Simulation summary

1. orthorhombic Co3CuNi3Pt [#69]: MACE-MPA-0 (machine-learned potential) bulk modulus 198 GPa
2. orthorhombic Ca2Rh [#62]: PET-OMat-S (machine-learned potential) bulk modulus 42 GPa
3. orthorhombic GaLiSe4Sn [#40]: PET-OMAD-S (machine-learned potential) bulk modulus 24 GPa
4. Nb [Pm-3n]: r2SCAN bulk modulus 170 GPa; vs lab value: Nb (bcc, Im-3m): bulk modulus = 171.8 GPa (298 K, derived from single-crystal elastic constants)
5. Cs3H2F [Cmcm]: WC bulk modulus 15 GPa
6. tetragonal Au2In2Sn3 [#139]: PBEsol bulk modulus 64 GPa
7. orthorhombic BiK2Li [#63]: optPBE-vdW bulk modulus 14 GPa
8. cubic GeIrMnMo [#216]: r2SCAN (remark: doubtful) bulk modulus 214 GPa
9. monoclinic Pb3S6Sn2Zn [#12]: PBEsol bulk modulus 49 GPa
10. rhombohedral BiLaMg2O6 [#146]: r2SCAN bulk modulus 116 GPa
11. trigonal Cu3HgS3Te [#156]: MACE-MPA-0 (machine-learned potential) bulk modulus 59 GPa
12. tetragonal MnTa4 [#87]: MACE-MPA-0 (machine-learned potential) bulk modulus 237 GPa
13. orthorhombic Fe4Ni2PdPt [#65], at 10 GPa: PBEsol bulk modulus 262 GPa
14. tetragonal Ba2O6TaY [#123]: MACE-MPA-0 (machine-learned potential) bulk modulus 127 GPa; vs lab value: Ba2O6TaY (Fm-3m): bulk modulus = 157 GPa (powder, synchrotron X-ray diffraction in a diamond anvil cell)
15. CaSbAsO6 [P312]: PBEsol bulk modulus 114 GPa
16. Co3NiGe4 [C2/m]: PBEsol bulk modulus 168 GPa
17. orthorhombic Cu3Ga2Pt3 [#47], lattice parameters set to Ag3Cu3Ga2 values: HSE06 bulk modulus 107 GPa
18. orthorhombic C10H4F2O2Se [#62]: r2SCAN+D3(BJ) bulk modulus 12 GPa
19. TaW6Ti [P4/mmm]: PBEsol bulk modulus 280 GPa
20. cubic CoPd7 [#225], lattice parameters set to CoFe7 values: PBEsol bulk modulus 928 GPa
21. hexagonal KLa2O4Rb [#187]: PBEsol bulk modulus 71 GPa
22. orthorhombic Hg2InRbTe4 [#23]: PBEsol bulk modulus 15 GPa
23. SrY2F8 [P4/mmm]: SevenNet-l3i5 (machine-learned potential) bulk modulus 69 GPa
24. rhombohedral Cu2PdY4Zn [#166]: HSE06 bulk modulus 71 GPa